Crystal, Space group, System, Method, Remark, Result, observed
RuScSr2O6, No. 12, "neutral interstitial oxygen, 30-atom simulation cell, with respect to the elemental phases", r²SCAN, not the ground state, defect formation enthalpy ΔH_f 1.53 eV, -
Ni3CuAl4, Pmmm, "Ge substituting for Al (next to 8 Ni), 1 in 16", r²SCAN, -, density of electronic states g(E) within roughly 0.4 eV on either side of the Fermi level 0.320 states/eV per atom, -
Ca8As5P, No. 82, "neutral calcium vacancy (site 2 of 2), periodic cell with 28 atoms", GGA-PBEsol, -, density of electronic states g(E) within roughly 0.4 eV on either side of the Fermi level 0.265 states/eV per atom, -
Cd3HgS3Te, Pmm2, "Cl substituting for S (site 2 of 3), 8.33% Cl", HSE06, -, computed largest energy gap near the Fermi level 0.856 eV; computed energy gap between occupied and unoccupied states 0.000 eV, -
Ge3Si, No. 25, "(0 1 0) surface plane, H-capped slab of thickness 6.5 Å", r²SCAN, -, IP 4.64 eV, -
BeMg3Ge4P8, No. 5, -, GGA-PBEsol, -, strong optical absorption onset E_onset at 10 μm⁻¹ 2.043 eV; reflectivity R(λ = 589 nm) 37.44 %; refractive index at a wavelength of 589 nm 4.077; imaginary refractive index (589 nm) 0.542; refractive index at a wavelength of 193 nm 1.519; imaginary refractive index (193 nm) 2.559, -
AgAl5, P4/mmm, "neutral H interstitial, 24-atom cell, Al-rich", r²SCAN, -, defect formation enthalpy ΔH_f 0.73 eV, -
NiCo, No. 187, "(11-20) surface plane, film 3.7 angstroms in thickness", BEEF-vdW, -, surface energy γ 2.41 J/m^2, -
Ag2Mg9Sr, No. 191, -, r²SCAN, -, density of electronic states g(E) within roughly 0.4 eV on either side of the Fermi level 0.389 states/eV per atom, -
α-GaAgO2, No. 166, "vanadium-on-silver substitution, 1/7 substitution", LDA, doubtful: it includes the strain energy of another functional's geometry, energy of substitution 0.60 eV, -
Sn3TeSe3, No. 11, "(1 0 0) surface plane, film 8.8 angstroms in thickness", GGA-PBEsol, -, surface energy γ 0.17 J/m^2, -
RuCrNb2, No. 123, "(1 1 0) surface plane, film 6.6 angstroms in thickness", WC, -, work function 4.15 eV, -
Ge4S6SeTe, No. 160, -, GGA-PBEsol, -, density ρ 4.660 g/cc; average nearest-neighbour interatomic distance 2.454 Å; lattice parameter a 7.165 Å; unit cell dimension c 16.58 Å; mean interatomic distance between germanium and its 6 nearest neighbouring atoms 2.486 Å, -
SrIrRh2Ga4, R-3m, "neutral Sr vacancy, 32-atom cell", r²SCAN+D3(BJ)+SOC, -, density of electronic states g(E) within roughly 0.4 eV on either side of the Fermi level 0.341 states/eV per atom, -
HfSSe, No. 8, "free-standing 2D crystal, 2-layer stack", LDA, -, computed smallest direct gap 0.653 eV, -
SnSeTe, No. 12, "(1 1 0) surface plane, film 7.6 angstroms in thickness", r²SCAN, -, density of electronic states g(E) within roughly 0.2 eV on either side of the Fermi level 0.393 states/eV per atom, -
Cu2MgP2O8, No. 5, "neutral copper vacancy (site 1 of 2), periodic cell with 52 atoms", r²SCAN, -, max. atomic spin moment m_s 0.841 μ_B, -
CuNaC2, No. 123, "(1 1 0) surface plane, film 13.1 angstroms in thickness", GGA-PBEsol, -, electron affinity χ 4.12 eV, -
Al3Cu2, No. 164, "palladium-on-copper substitution, 1/12 substitution", vdW-DF-C09, doubtful: it includes the strain energy of another functional's geometry, energy of substitution -1.69 eV, -
SnMn2Sr2O8, No. 12, -, HSE06, -, cell volume per atom 13.3 A^3/atom, -
Ir9ZrSc2, No. 123, "neutral interstitial nitrogen, 24-atom simulation cell, with respect to the elemental phases", PET-OMat-S (machine-learned potential), -, defect formation enthalpy ΔH_f 0.88 eV, -
Nb2RuAl3, -, "(10-10) film, about 13 Å thick (on the ordered crystal's own axes), with Ge for the outermost Al", HISS+SOC, -, computed E_gap 0.00 eV, -
HgAs2, P-3m1, -, HSE06, -, computed energy gap between occupied and unoccupied states 0.000 eV, -
Sr2MnGaO5, Ima2, -, optPBE-vdW, -, density of electronic states g(E) within roughly 0.4 eV on either side of the Fermi level 0.080 states/eV per atom; near-E_F spin polarization 99.53 %; max. atomic spin moment m_s 3.567 μ_B, "ordered moment = 3.16 μB (for Mn, neutron powder diffraction)"
Cs3Li3As2, R-3m, "Sn substituting for As, 1 in 8", r²SCAN, -, computed largest energy gap near the Fermi level 1.007 eV; computed energy gap between occupied and unoccupied states 0.000 eV, -
Hf2MnIn, P4/mmm, "(110) surface, 6.6 Å film", PET-OMat-S (machine-learned potential), -, surface energy γ 1.55 J/m^2, -
GaNiPdBa, No. 160, "indium-on-palladium substitution, 1/8 substitution", GGA-PBEsol, -, density of electronic states g(E) within roughly 0.4 eV on either side of the Fermi level 0.578 states/eV per atom, -
NiTiC, No. 189, "neutral carbon vacancy (next to 3 Ni and 6 Ti), periodic cell with 27 atoms", HLE17, -, density of electronic states g(E) within roughly 0.4 eV on either side of the Fermi level 0.613 states/eV per atom, -
TaSn2TiS8, No. 10, "free-standing 2D crystal, 3-layer stack", rVV10, "doubtful: the cells may differ in a second way, such as a distortion that only some of them made, so their differences needn't come from the stated change", cleavage energy E_cl 0.39 J/m^2, -
Pt2Nb2S7Br, No. 8, two widely spaced dopants, r²SCAN+D3(BJ), "doubtful: the average over energy may be far from the value at the Fermi level itself, and can even change the other way", density of electronic states g(E) within roughly 0.4 eV on either side of the Fermi level 0.362 states/eV per atom, -
CoNiCu2, R3m, -, PBEsol+DMFT, -, highest long-lived on-site d-electron moment in the paramagnetic (PM) phase 0.919 μ_B; maximum instantaneous local moment of a d shell 1.628 μ_B; quasiparticle mass enhancement factor m*/m_b 2.264, -
CuPdSc2, No. 123, "neutral scandium-on-copper antisite, 32-atom simulation cell, with respect to the elemental phases", HSE06, doubtful: it includes the strain energy of another functional's geometry, defect formation enthalpy ΔH_f 1.71 eV, -